DFT results

DFT-LDA gives HgGaCl4 (space group P-1, #2) a V/N of 23.7 Å³ per atom. HSE06 hybrid DFT predicts that Sc3Au2Zn4 (space group C2/m, #12) has a V/N of 17.9 Å³ per atom. PET-MAD-S 1.6 (machine-learned potential) gives Sn4Si9C (space group Cm, #8) (ε_[001] = -1.6%, uniaxial) a V/N of 21.5 Å³ per atom. HSE06 hybrid DFT predicts that chalcopyrite MgGeAs2 (external pressure of 1 GPa) has a V/N of 24.2 Å³ per atom. MS-B86bl predicts that Cr6PdGa (space group Pm-3) has a V/N of 12.0 Å³ per atom. rev-vdW-DF2 predicts that AsCl3 (space group R-3, #148) has a V/N of 28.6 Å³ per atom. B3PW91 gives rock salt SrO (space group Fm-3m, #225) a V/N of 17.3 Å³ per atom. Experimentally, SrO (Fm-3m) has a volume of 14.99 Å³/atom (diffraction). TPSS predicts that VZrCN (space group R3m, #160) (ε_[0001] = -0.5%, uniaxial) has a V/N of 10.6 Å³ per atom.